Calculated properties

Formula  Space group  System  Method  Remark  Result  observed
TiTaNi  Fmmm  -  EAM (force field)  without LO-TO splitting  top optical phonon 326 cm-1  -
MgO  -  uniaxial ε_[111] = +2.25%, ε_⊥ = 0  PBEsol  -  calculated band gap 4.36 eV  unstrained MgO (rock salt, Fm-3m): band gap 7.83 eV
La2InTe  P4/mmm  -  HISS  -  volume 34.8 Å³/atom  -
Ba2Au  Amm2  -  LDA  -  density of states within about 0.2 eV of the Fermi level 0.925 states/eV per atom; mean Fermi velocity 3.207 10⁵ m/s; Drude plasma energy (mean over directions) 2.950 eV; resistivity times mean free path, ρλ (mean over directions) 23.98 10⁻¹⁶ Ω m²  -
Mg2FeH6  Fm-3m  -  LDA (VWN)  -  mean electron mass 0.85 m_e  -
ordered Sn0.2Si0.4Ge0.4  Cm  -  HSE06  -  volume 23.8 Å³/atom  -
Ca4PoTe3  Pm-3m  -  DD-PBE0  -  calculated band gap 2.43 eV  -
LaMg4Ge3  P4/mmm  -  vdW-DF-C09  -  energy of formation -0.45 eV/atom  -
TaPd2P2  P-3m1  on the lattice of ZrPd2P2  LDA  -  density of states within about 0.2 eV of the Fermi level 0.526 states/eV per atom  -
YAP (YAlO3)  -  -1.6% equibiaxial strain in (001)  mBEEF  -  calculated band gap 6.27 eV  -
CuAg2Al  I4/mmm  -  PET-MAD-S 1.6 (machine-learned potential)  without LO-TO splitting  top optical phonon 249 cm-1  -
Hf3Co4Zn  R-3m  -  PBEsol  -  bulk modulus 173 GPa  -
SeO2  P4_12_12  -  r²SCAN  -  density 4.171 g/cm³; mean distance to the nearest neighbour 1.667 Å; lattice constant a 4.972 Å; lattice constant c 7.149 Å; mean distance from Se to its 4 nearest neighbours 1.918 Å  SeO2 (downeyite, P42/mbc): density 4.161 g/cm³ (X-ray)
ordered Cd0.75Mg0.25S0.75Te0.25  P3m1  -  LDA  -  calculated band gap 0.00 eV  -
Be3Hg2ZnS6  P3m1  -  HSE06  -  calculated smallest direct gap 1.325 eV  -
Ba2PdO4  Cmmm  -  SCAN+rVV10  -  mean electron mass 2.28 m_e  -
Cs2TlCl3  Immm  -1.5% equibiaxial strain in (001)  PET-OMAD-S+D3(BJ) (machine-learned potential)  without LO-TO splitting  top optical phonon 152 cm-1  -
TaSn  P2_13  -  LAK  -  density of states within about 0.2 eV of the Fermi level 0.330 states/eV per atom  -
BeHg4Se5  I-4  -  r²SCAN  -  volume 26.4 Å³/atom  -
full-Heusler TaFe2Al  Fm-3m  +0.8% biaxial strain in the (110) plane  PBEsol  without LO-TO splitting  top optical phonon 347 cm-1  -
La3Zn2Ge  P4/mmm  -  SG4  -  density of states within about 0.2 eV of the Fermi level 0.948 states/eV per atom  -
KAg2SbCl6  R-3  -  PBEsol  -  energy of formation -0.95 eV/atom  -
AlBN2  Pmc2_1  at 4 GPa  WC  -  calculated smallest direct gap 4.611 eV  -
BeCd3Te3S  Cm  -  r²SCAN  without LO-TO splitting  top optical phonon 498 cm-1  -
Bi2H2ClI3  P3m1  -  rVV10  -  hole mass (harmonic mean over directions) 0.220 m_e  -
Hf2NbC3  C2/m  -  r²SCAN+SOC  -  density of states within about 0.4 eV of the Fermi level 0.238 states/eV per atom  -
BaSr3Ni4Si4  I4mm  +1.5% biaxial strain in the (100) plane  LDA  -  density of states within about 0.4 eV of the Fermi level 0.700 states/eV per atom  -
InScAu2Si2  P-6m2  -  OFR2  -  density of states within about 0.2 eV of the Fermi level 0.338 states/eV per atom  -
rock salt PbTe  Fm-3m  -  WC  -  volume 33.9 Å³/atom  volume 33.90 Å³/atom (diffraction)
Mn3FeCo2Ni2  C222  -  PBEsol  doubtful  mean distance from Fe to its 12 nearest neighbours 2.468 Å  -
Lu2Mn3NiSi4  C222  -  HSE06  doubtful  volume 16.6 Å³/atom  -
ordered Cd2Si0.5Ge0.5O4  F-43m  -  LDA  -  calculated smallest direct gap 0.885 eV  -